BaCaZn2Al2 (space group P-3m1) | hybrid DFT (HSE06) (remark: without LO-TO splitting) | ω_max(Γ) 264 cm-1
trigonal MgCd₂ZnSe₄ (space group P3m1, no. 156) | DFT (r2SCAN) | lowest ω_opt(Γ) (< 0 if imaginary) 28.53 cm-1 | κl,avg (300 K) 4.942 W/mK | 300 K lattice thermal conductivity (LTC) transverse to the c axis 5.417 W/mK | mean phonon thermal conductivity κph at 300 K, excluding phonon-isotope scattering 5.072 W/mK
monoclinic Ag₄Au₂In (space group Cm, no. 8) | DFT (r2SCAN) | E_f -0.10 eV atom⁻¹
C2ZnN2S2 (space group P21/c) | rVV10 | E_f 0.03 eV atom⁻¹
Ba4Ag (space group Pm-3m) | DFT (r2SCAN) | ρ_calc 3.689 g/cm³ | average nearest-neighbor distance 3.607 Å | cell length a 6.663 Å | average distance from the Ag site to its 6 nearest neighbors 3.331 Å
1T-HfSe₂ (space group P3̄m1, no. 164), at 1 GPa | r2SCAN0 | calculated bandgap 1.89 eV [lab value: HfSe2 (P-3m1) at ambient pressure: band gap = 1.1 eV]
monoclinic CsKIn₂O₂ (space group Cm, no. 8) | DFT (r2SCAN) | calculated bandgap 1.04 eV
Fr3TeS (space group P-6) | r2SCAN+rVV10 | E_f -1.18 eV atom⁻¹
CrGa4 (space group Im-3m) | SCAN | E_f -0.12 eV atom⁻¹
trigonal As₂Se₃ (space group P3̄m1, no. 164) | r2SCAN+D3(BJ) | E_f -0.09 eV atom⁻¹ [lab value: As2Se3 (phase not stated): formation enthalpy = -24.5 kcal/mol, or -0.212 eV/atom (298 K)]
triclinic CaB₂SiS₆ (space group P1, no. 1) | DFT (PBEsol) | Debye temperature from elastic constants 404.8 K
SnHfSi2O8 (space group Cmmm) | PET-OMAD-S (machine-learned potential) | V/N 10.0 Å3/atom
cubic Co₂FeAl (space group Fm3̄m, no. 225), +0.75% uniaxial strain along [111] | DFT (PBEsol) | V/N 11.2 Å3/atom
tetragonal Mn₂Co₄Al₃In₃ (space group I4/mmm, no. 139) | DFT (r2SCAN) | lowest ω_opt(Γ) (< 0 if imaginary) 85.35 cm-1
tetragonal Ag₂CoSnS₄ (space group I4̄2m, no. 121), +1.6% biaxial strain in the (100) plane | HISS | magnetic moment 0.00 μB per atom
AlIn3Sn2S2 (space group C2) | hybrid DFT (HSE06) | calculated Eg^dir 0.606 eV
monoclinic Tl₂ThSnS₄ (space group P2/m, no. 10) | r2SCAN+SOC | E_f -1.11 eV atom⁻¹
MnOsAl (space group P4/nmm), +1% uniaxial strain along [100] | DFT (PBEsol) | average DOS within approximately ±0.2 eV of the Fermi level 0.884 states/eV per atom | total energy per atom referenced to zero strain 0.903 meV/atom | uniaxial tensile stress (negative in compression) 2.520 GPa
PdSi2 (space group I4/mcm) | DFT (r2SCAN) | ρ_calc 6.039 g/cm³ | average nearest-neighbor distance 2.453 Å | cell length a 5.761 Å | unit-cell parameter c 5.387 Å | average distance from the Pd site to its 10 nearest neighbors 2.605 Å
tetragonal LiRu₂B₂ (space group P4/mbm, no. 127) | MACE-MPA-0 (machine-learned potential) | lowest ω_opt(Γ) (< 0 if imaginary) 132.3 cm-1
rhombohedral TiZrC (space group R3̄m, no. 166) | DFT (r2SCAN) | average DOS within approximately ±0.2 eV of the Fermi level 0.589 states/eV per atom | direction-averaged ωp 3.603 eV | in-plane Drude plasma frequency 3.996 eV | Drude plasma energy ħω_p along the c axis 2.645 eV | direction-averaged ρλ 14.84 10⁻¹⁶ Ω m² | ρλ perpendicular to the c-axis 12.28 10⁻¹⁶ Ω m²
orthorhombic Ca₃CdO₄ (space group Cmmm, no. 65) | MACE-MPA-0 (machine-learned potential) | V/N 14.0 Å3/atom
monoclinic ZrTaC (space group C2/m, no. 12) | DFT-LDA | average DOS within approximately ±0.2 eV of the Fermi level 0.590 states/eV per atom
trigonal CaMgPd₂Ge₂ (space group P3̄m1, no. 164) | DFT (PBEsol) | E_f -0.69 eV atom⁻¹